Computed values

* Cs₃In₂I₅ (C2/m): HSE ⟨d⟩ from the Cs site to its 6 NNs 3.849 Å
* Y4HfRu (P4/mmm): GGA-PBEsol K0 53 GPa
* LaYCu₂Ga₆ (Amm2): HSE K0 85 GPa
* Al₃P₂As (P3m1): PET-OMAD-S (machine-learned potential) (remark: without LO-TO splitting) highest Γ-point phonon frequency 429 cm-1
* ordered Mo₀.₅W₁.₅Ta (P3̄m1): rev-vdW-DF2 (remark: doubtful: it includes the strain energy of another functional's geometry) heat of formation -0.12 eV per atom
* Cd₂SiS₄ (I4̄2m), +1% uniaxial strain parallel to [100]: GGA-PBEsol lowest optical-branch frequency at the BZ center (negative for an imaginary mode) 63.18 cm-1, orientationally averaged electronic relative permittivity εr,∞ 5.498, n∞ (orientational average) 2.345
* Zn₅SSe₃Te (Imm2): GGA-PBEsol (remark: without LO-TO splitting) highest Γ-point phonon frequency 290 cm-1
* Mo₃Ru (P4/mmm), at the lattice parameters of Ta₃Ru: OFR2 density of states within about 0.2 eV of the Fermi energy 1.296 states/eV per atom, mean Fermi speed 3.104 10⁵ m/s
* TaNbCo₃Cu (R3m): r2SCAN+SOC volume per atom 12.6 A^3/atom
* indium arsenide (P4/nmm): vdW-DF-cx (remark: doubtful) density of states within about 0.2 eV of the Fermi energy 0.205 states/eV per atom
* ZrAuAl (P6̄m2): PET-OMAD-S (machine-learned potential) elastic stiffness coefficient c44 72.44 GPa, max. Γ phonon freq. (computed cell) 332.3 cm-1, isotropic Poisson ratio (VRH) 0.297, longitudinal acoustic velocity (polycrystalline average) 4.596 km s⁻¹, transverse sound velocity vt of the polycrystalline aggregate 2.470 km s⁻¹, θD from the mean sound velocity 312.0 K
* MgHfIrAl (F4̄3m), at the lattice parameters of MgHfIrGa: MS0 calculated electronic band gap 0.00 eV
* IrAg3 (Cmmm): GGA-PBEsol density of states within about 0.2 eV of the Fermi energy 0.702 states/eV per atom, mean Fermi speed 4.034 10⁵ m/s, intraband plasma frequency ωp (isotropic average) 5.546 eV, ρ0λ averaged over transport directions 9.667 10⁻¹⁶ Ω m²
* Sc₂MnFeAu₈ (I4/mmm): PET-OMat-S (machine-learned potential) shear modulus (VRH average) 34.87 GPa, polycrystalline Young's modulus (Hill) 95.44 GPa, max. Γ phonon freq. (computed cell) 242.2 cm-1, ΔE_mix vs. P4/mmm ScMnAu₄ and P4/mmm ScFeAu₄ 1.505 meV atom⁻¹, isotropic Poisson ratio (VRH) 0.368, longitudinal acoustic velocity (polycrystalline average) 3.468 km s⁻¹
* CsTlTaSI₅ (Imm2): GGA-PBEsol (remark: doubtful) orientationally averaged electronic relative permittivity εr,∞ 5.768, n∞ (orientational average) 2.402
* PtAg₅ (Cmmm): EAM (force field) (remark: without LO-TO splitting) highest Γ-point phonon frequency 188 cm-1
* Li₂BaGeSe₂S₂ (Fmm2): GGA-PBEsol heat of formation -1.23 eV per atom
* Co₃Pt₆Ni₂Pd (P1̄): PBEsol+SOC density of states within about 0.4 eV of the Fermi energy 1.281 states/eV per atom, largest atomic spin magnetic moment 1.915 Bohr magnetons, largest absolute orbital contribution to an atom's magnetic moment 0.073 Bohr magnetons
* GeSi5C6 (P-4m2): GFN1-xTB (tight binding) volume per atom 11.4 A^3/atom
* copper selenite (P1̄), at 2 GPa: HSE03 (remark: not the ground state) largest atomic spin magnetic moment 0.749 Bohr magnetons; vs lab value: CuSeO3 (monoclinic, P21/c) at ambient pressure: ordered moment 0.46 μB (for Cu, 1.5 K, neutron diffraction)
* Li₃GaI₄ (I4/mmm): GGA-PBEsol elastic stiffness coefficient c33 48.19 GPa, elastic stiffness coefficient c44 10.19 GPa, max. Γ phonon freq. (computed cell) 254.2 cm-1, isotropic Poisson ratio (VRH) 0.249, longitudinal acoustic velocity (polycrystalline average) 2.952 km s⁻¹, transverse sound velocity vt of the polycrystalline aggregate 1.706 km s⁻¹
* FrRbAg₂TeSe (C2/m): r²SCAN calculated density 5.912 g/cc, nearest-neighbor distance averaged over all atoms 3.019 Å, unit cell dimension a 22.88 Å, b 4.710 Å, lattice parameter c 8.152 Å, conventional unit-cell parameter β 110.9 degrees
* K2In2As2O (C2/m): r²SCAN calculated electronic band gap 1.22 eV
* lead hafnate (P2₁/m): LDA (remark: doubtful: it includes the strain energy of another functional's geometry) heat of formation -2.87 eV per atom